When ordered In0.4Ga0.6As0.4Sb0.6 (Cm) is calculated with revPBE0, the calculated widest gap near the Fermi level is 0.936 eV and the calculated gap between filled and empty levels is 0.936 eV.
When cubic rubidium hexafluorotitanate is calculated with HISS, the calculated widest gap near the Fermi level is 8.357 eV and the calculated gap between filled and empty levels is 8.357 eV.
We ran M06-SX on Pd incorporated on the Mg sublattice in chalcopyrite magnesium germanium phosphide (1 out of 8) (remark: doubtful) and found that its calculated widest gap near the Fermi level is 0.858 eV. Experiment gives undoped MgGeP2 (sphalerite, F-43m) a band gap of 2.0 eV.
When As incorporated on the P sublattice (next to 2 Ga and 2 In) in ordered In0.375Ga0.625P0.25Sb0.75 (Pmm2) (1 out of 4) is calculated with HSE12+SOC, the calculated widest gap near the Fermi level is 0.386 eV and the calculated gap between filled and empty levels is 0.386 eV.
When Ni incorporated on the Hf sublattice in hafnium trisulfide (P2_1/m) (1 out of 8) is calculated with TASK, the calculated widest gap near the Fermi level is 0.730 eV and the calculated gap between filled and empty levels is 0.554 eV. When undoped HfS3 (ZrSe3 type, P21/m) is measured, the optical gap is 2.8 eV (optical absorption).
We ran HISS on GST124 (R3m) and found that its calculated widest gap near the Fermi level is 0.442 eV and its calculated gap between filled and empty levels is 0.442 eV.
When Br incorporated on the Cl sublattice (site 2 of 2) in TaFr2OCl5 (I4mm) (1 out of 20) is calculated with HSE06 hybrid DFT, the calculated widest gap near the Fermi level is 4.043 eV and the calculated gap between filled and empty levels is 4.043 eV.
We ran PBE0 on Se incorporated on the S sublattice (site 5 of 5) in ordered Cd0.5Zn0.5S0.625Te0.375 (P3m1) (1 out of 15) and found that its calculated widest gap near the Fermi level is 1.292 eV and its calculated gap between filled and empty levels is 1.292 eV.
We ran HLE16 on Li substituting for Ge in MgLa2GeO6 (R-3) (1 in 4) and found that its calculated widest gap near the Fermi level is 1.172 eV and its calculated gap between filled and empty levels is 0.192 eV.
When Pb4O7Br (Imm2) (short dopant–dopant distance) is calculated with r2SCAN meta-GGA, the calculated widest gap near the Fermi level is 0.515 eV and the calculated gap between filled and empty levels is 0.515 eV.
When Se incorporated on the O sublattice (site 3 of 5) in CaGe2O5 (P-1) (3.33% Se doping) is calculated with DFT-LDA (remark: doubtful: the cell isn't fully relaxed), the calculated widest gap near the Fermi level is 2.386 eV and the calculated gap between filled and empty levels is 2.386 eV.
When a neutral vacancy on the Ba sublattice in melilite-type FeBa2Ge2O7 (48-site supercell) is calculated with HISS, the calculated widest gap near the Fermi level is 1.229 eV, the calculated gap between filled and empty levels is 1.065 eV, the net spin moment of the cell is 18 μB and the largest spin moment on one atom is 4.132 μB.
When C incorporated on the Ge sublattice in wurtzite-stannite copper zinc germanium sulfide (Pmn2_1) (1 out of 4) is calculated with HSE06 hybrid DFT, the calculated widest gap near the Fermi level is 1.959 eV and the calculated gap between filled and empty levels is 1.959 eV. In the lab, undoped Cu2ZnGeS4 (orthorhombic, Pmn21) shows a band gap of 2.1 eV.
When BeMgSi2As4 (I-4) is calculated with HSE06 hybrid DFT, the calculated widest gap near the Fermi level is 1.817 eV and the calculated gap between filled and empty levels is 1.817 eV.
When a neutral Ti-on-Zr antisite in HfZr2TiO8 (C2/m) (36-atom cell) is calculated with GGA-PBEsol, the calculated widest gap near the Fermi level is 2.559 eV and the calculated gap between filled and empty levels is 2.559 eV.
When Ni incorporated on the Sn sublattice in tin titanium oxide Sn2TiO4 (P4_2/mbc) (1 out of 8) is calculated with r2SCAN+rVV10, the calculated widest gap near the Fermi level is 0.778 eV and the calculated gap between filled and empty levels is 0.778 eV. Experimentally, undoped Sn2TiO4 (P42/mbc) has a band gap of 1.5 eV (powder, surface photovoltage spectroscopy).